{"formula": "Ga3AlO6", "sg": "R3", "xc": "DFT (PBE)", "theoretical largest eigenvalue gap in the neighborhood of the Fermi level [eV]": 2.997, "theoretical E_LUMO − E_HOMO [eV]": 2.997, "experiment": "Al0.5Ga1.5O3 (alloy, monoclinic beta, C2/m): band gap = 5.15 eV (film, XPS energy loss onset)"}
{"formula": "Ge4SSeTe2", "sg": "Pm, monoclinic", "case": "neutral Se_i, (010) biaxial strain ε = -1.5% (indexed on the ordered crystal's axes), 32 atoms per cell", "xc": "HSE06@PBE", "remark": "doubtful", "theoretical largest eigenvalue gap in the neighborhood of the Fermi level [eV]": 0.272, "theoretical E_LUMO − E_HOMO [eV]": 0.272}
{"formula": "La3Al3N2O6", "sg": "Cm, monoclinic", "case": "neutral v_Al (4-fold site), simulation box of 28 atoms", "xc": "r2SCAN meta-GGA", "theoretical largest eigenvalue gap in the neighborhood of the Fermi level [eV]": 1.489, "theoretical E_LUMO − E_HOMO [eV]": 0.000}
{"formula": "GeSSe", "case": "neutral Se vacancy in a sheet, under -1% of biaxial strain in its plane, 36-atom cell", "xc": "DFT-LDA", "theoretical largest eigenvalue gap in the neighborhood of the Fermi level [eV]": 0.235, "theoretical E_LUMO − E_HOMO [eV]": 0.000}
{"formula": "calcium nitride fluoride", "sg": "R-3m, rhombohedral", "xc": "HSE06@PBE", "theoretical largest eigenvalue gap in the neighborhood of the Fermi level [eV]": 2.993, "theoretical E_LUMO − E_HOMO [eV]": 2.993}
{"formula": "Ba6SiGeO10", "sg": "I-42m, tetragonal", "case": "neutral v_O (next to 1 Si), simulation box of 36 atoms", "xc": "HSE06@PBE", "theoretical largest eigenvalue gap in the neighborhood of the Fermi level [eV]": 3.161, "theoretical E_LUMO − E_HOMO [eV]": 3.161}
{"formula": "In2GaAs2Sb", "sg": "P3m1, trigonal", "case": "neutral v_In (site 4 of 4), simulation box of 36 atoms", "xc": "PBE+D3", "theoretical largest eigenvalue gap in the neighborhood of the Fermi level [eV]": 0.276, "theoretical E_LUMO − E_HOMO [eV]": 0.000}
{"formula": "Mg3ZnS2Te2", "sg": "Cmm2", "case": "neutral Te vacancy, 32-atom cell", "xc": "DFT (PBEsol)", "theoretical largest eigenvalue gap in the neighborhood of the Fermi level [eV]": 1.494, "theoretical E_LUMO − E_HOMO [eV]": 1.494}
{"formula": "Ge3Si", "sg": "P3m1", "xc": "r2SCAN meta-GGA", "theoretical largest eigenvalue gap in the neighborhood of the Fermi level [eV]": 0.335, "theoretical E_LUMO − E_HOMO [eV]": 0.335}
{"formula": "Al2TaNbO8", "sg": "Cm, monoclinic", "xc": "HSE06@PBE", "theoretical largest eigenvalue gap in the neighborhood of the Fermi level [eV]": 5.687, "theoretical E_LUMO − E_HOMO [eV]": 5.687}
{"formula": "α-quartz SiO2", "sg": "P3221", "case": "Ga substituting for Si, 16.7% Ga", "xc": "HSE06 hybrid DFT", "theoretical largest eigenvalue gap in the neighborhood of the Fermi level [eV]": 6.041, "theoretical E_LUMO − E_HOMO [eV]": 0.265, "total magnetic moment per cell [μ_B]": 1, "maximum spin magnetic moment on a single atom [μ_B]": 0.243, "experiment": "undoped SiO2 (α-quartz, P3121): band gap = 8.9 eV"}
{"formula": "Mg2SnSiN4", "sg": "I-4, tetragonal", "xc": "SCAN", "theoretical largest eigenvalue gap in the neighborhood of the Fermi level [eV]": 2.712, "theoretical E_LUMO − E_HOMO [eV]": 2.712}
{"formula": "zinc tin phosphide", "sg": "P-4m2, tetragonal", "case": "neutral Zn_Sn, simulation box of 32 atoms", "xc": "r2SCAN meta-GGA", "theoretical largest eigenvalue gap in the neighborhood of the Fermi level [eV]": 0.783, "theoretical E_LUMO − E_HOMO [eV]": 0.000, "experiment": "undoped ZnSnP2 (I-42d): band gap = 1.66 eV"}
{"formula": "zinc-blende boron phosphide", "sg": "F-43m, cubic", "case": "neutral v_B, simulation box of 54 atoms", "xc": "PBE+D3(BJ)", "theoretical largest eigenvalue gap in the neighborhood of the Fermi level [eV]": 0.561, "theoretical E_LUMO − E_HOMO [eV]": 0.000, "experiment": "undoped BP (F-43m): band gap = 2.0 eV (298 K)"}
{"formula": "Cs6InAs3", "sg": "P21/m", "case": "Hg substituting for In, 1 in 4", "xc": "DFT (PBE)", "theoretical largest eigenvalue gap in the neighborhood of the Fermi level [eV]": 0.339, "theoretical E_LUMO − E_HOMO [eV]": 0.109}
{"formula": "CdMg7S6Te2", "sg": "P3m1", "xc": "HSEsol", "theoretical largest eigenvalue gap in the neighborhood of the Fermi level [eV]": 1.562, "theoretical E_LUMO − E_HOMO [eV]": 1.562}
{"formula": "ScSb3Se2Te4", "case": "Sn_Sb (site 2 of 3) in a sheet, 1 in every 6 substituted", "xc": "DFT (PBE)", "theoretical largest eigenvalue gap in the neighborhood of the Fermi level [eV]": 0.641, "theoretical E_LUMO − E_HOMO [eV]": 0.000}
{"formula": "SnSi2O6", "sg": "C2", "xc": "HSE03", "theoretical largest eigenvalue gap in the neighborhood of the Fermi level [eV]": 4.968, "theoretical E_LUMO − E_HOMO [eV]": 4.968}
{"formula": "SnGe2Si3N8", "sg": "Pm", "case": "neutral N vacancy (site 8 of 8), 28-atom cell", "xc": "HSE03", "theoretical largest eigenvalue gap in the neighborhood of the Fermi level [eV]": 2.209, "theoretical E_LUMO − E_HOMO [eV]": 0.000}
{"formula": "Ga3P2As", "sg": "P3m1, trigonal", "case": "Sn_Ga (next to 4 P), 1 in every 12 substituted", "xc": "DFT (PBEsol)", "theoretical largest eigenvalue gap in the neighborhood of the Fermi level [eV]": 0.740, "theoretical E_LUMO − E_HOMO [eV]": 0.000}
{"formula": "LiMgH3", "sg": "R3c", "xc": "DFT (PBE)", "theoretical largest eigenvalue gap in the neighborhood of the Fermi level [eV]": 4.043, "theoretical E_LUMO − E_HOMO [eV]": 4.043}
{"formula": "LaAlO3", "sg": "I4/mcm", "xc": "RPBE", "theoretical largest eigenvalue gap in the neighborhood of the Fermi level [eV]": 3.637, "theoretical E_LUMO − E_HOMO [eV]": 3.637, "experiment": "LaAlO3 (perovskite): band gap = 5.6 eV (d-state bandgap)"}
{"formula": "Cd5MgS2Se4", "sg": "P3m1, trigonal", "case": "Ga_Cd (site 1 of 5), 6.67% Ga-doped", "xc": "r2SCAN meta-GGA", "theoretical largest eigenvalue gap in the neighborhood of the Fermi level [eV]": 1.210, "theoretical E_LUMO − E_HOMO [eV]": 0.000}
{"formula": "Li4Co3OF8", "sg": "Cm, monoclinic", "xc": "PBE0", "theoretical largest eigenvalue gap in the neighborhood of the Fermi level [eV]": 4.430, "theoretical E_LUMO − E_HOMO [eV]": 4.430, "maximum spin magnetic moment on a single atom [μ_B]": 2.659}
{"formula": "barium zinc oxysulfide", "sg": "Cmcm, orthorhombic", "xc": "HSE06@PBE", "theoretical largest eigenvalue gap in the neighborhood of the Fermi level [eV]": 3.497, "theoretical E_LUMO − E_HOMO [eV]": 3.497, "experiment": "band gap = 3.9 eV (powder, diffuse reflectance)"}
{"formula": "SnSi3O8", "sg": "C2, monoclinic", "case": "neutral Si_i, simulation box of 24 atoms", "xc": "DFT (PBEsol)", "theoretical largest eigenvalue gap in the neighborhood of the Fermi level [eV]": 1.945, "theoretical E_LUMO − E_HOMO [eV]": 1.945}
{"formula": "Zr2HfSiO8", "sg": "Cmmm, orthorhombic", "case": "vanadium incorporated on the hafnium sublattice, 1 in every 4 substituted", "xc": "vdW-DF-C09", "theoretical largest eigenvalue gap in the neighborhood of the Fermi level [eV]": 0.673, "theoretical E_LUMO − E_HOMO [eV]": 0.673}
{"formula": "MgCdZn2O4", "sg": "Amm2, orthorhombic", "xc": "PBE+U", "theoretical largest eigenvalue gap in the neighborhood of the Fermi level [eV]": 0.739, "theoretical E_LUMO − E_HOMO [eV]": 0.739}
{"formula": "molybdenum diselenide", "case": "neutral Se_Mo in a sheet, simulation box of 36 atoms", "xc": "GFN1-xTB (tight binding)", "theoretical largest eigenvalue gap in the neighborhood of the Fermi level [eV]": 0.379, "theoretical E_LUMO − E_HOMO [eV]": 0.377}
{"formula": "Mg2SnZn3S3Se3", "sg": "P31m, trigonal", "xc": "r2SCAN meta-GGA", "theoretical largest eigenvalue gap in the neighborhood of the Fermi level [eV]": 1.175, "theoretical E_LUMO − E_HOMO [eV]": 1.175}
{"formula": "spinel zinc thioaluminate", "xc": "DFT-LDA", "theoretical largest eigenvalue gap in the neighborhood of the Fermi level [eV]": 2.315, "theoretical E_LUMO − E_HOMO [eV]": 2.315, "experiment": "band gap = 3.42 eV (spinel)"}
{"formula": "WMoSSe3", "sg": "P3m1, trigonal", "case": "Te_Se (site 1 of 3), 1 in every 12 substituted", "xc": "HSE06@PBE", "theoretical largest eigenvalue gap in the neighborhood of the Fermi level [eV]": 1.185, "theoretical E_LUMO − E_HOMO [eV]": 1.185}